Simulation summary

* L10 FeNi (P4/mmm), at 8 GPa: r2SCAN volume 10.7 Å³ per atom; vs measured: FeNi (P4/mmm) at ambient pressure: volume 11.49 Å³/atom (diffraction)
* Sb4As2SeS2 (P1), P1 order: PET-OMAD-S (machine-learned potential) volume 26.9 Å³ per atom
* orthorhombic bismuth antimonate (Cmmm): optPBE-vdW volume 14.8 Å³ per atom; vs measured: BiSbO4 (C2/c): volume 12.86 Å³/atom (293 K, diffraction)
* monoclinic Mg₂WN₃ (C2/c): r2SCAN volume 11.8 Å³ per atom
* cubic tripotassium hexafluoroaluminate (Fm3̄m), +1% biaxial strain in the (001) plane: SevenNet-l3i5 (machine-learned potential) volume 16.7 Å³ per atom
* orthorhombic Sr₂AuSn (Amm2): r2SCAN+SOC volume 32.6 Å³ per atom
* NaAgO2 (Cmcm): r2SCAN volume 14.3 Å³ per atom
* monoclinic Nb₁₀Mo (C2/m), at 8 GPa: PET-OMat-S (machine-learned potential) volume 17.3 Å³ per atom
* orthorhombic MgGa₂Te₄ (Ama2): MACE-MPA-0 (machine-learned potential) volume 33.6 Å³ per atom
* Rb2PbHfSe4 (P1): PET-MAD-S 1.6 (machine-learned potential) volume 30.4 Å³ per atom
* AgCu4NiSn2 (Pm), +2% biaxial strain in the (010) plane: PBEsol volume 14.7 Å³ per atom
* triclinic Ca₂AlCrF₁₀ (P1̄), at 6 GPa: SevenNet-l3i5+D3(BJ) (machine-learned potential) volume 11.8 Å³ per atom
* SiS (Cmc21), +2.25% uniaxial strain along [100]: r2SCAN+D3(BJ) volume 22.3 Å³ per atom
* Cu2InGa4 (C2/m), +1.5% biaxial strain in the (100) plane: r2SCAN volume 17.5 Å³ per atom
* Rb2LaReN4 (I-4): SevenNet-l3i5 (machine-learned potential) (remark: doubtful: it relaxed to a cell whose proportions differ from the given one's by over 8%) volume 21.7 Å³ per atom
* monoclinic Sn₄Ge₂Se₃Te₃ (P2/m), at 2 GPa: PET-OMat-S (machine-learned potential) volume 27.2 Å³ per atom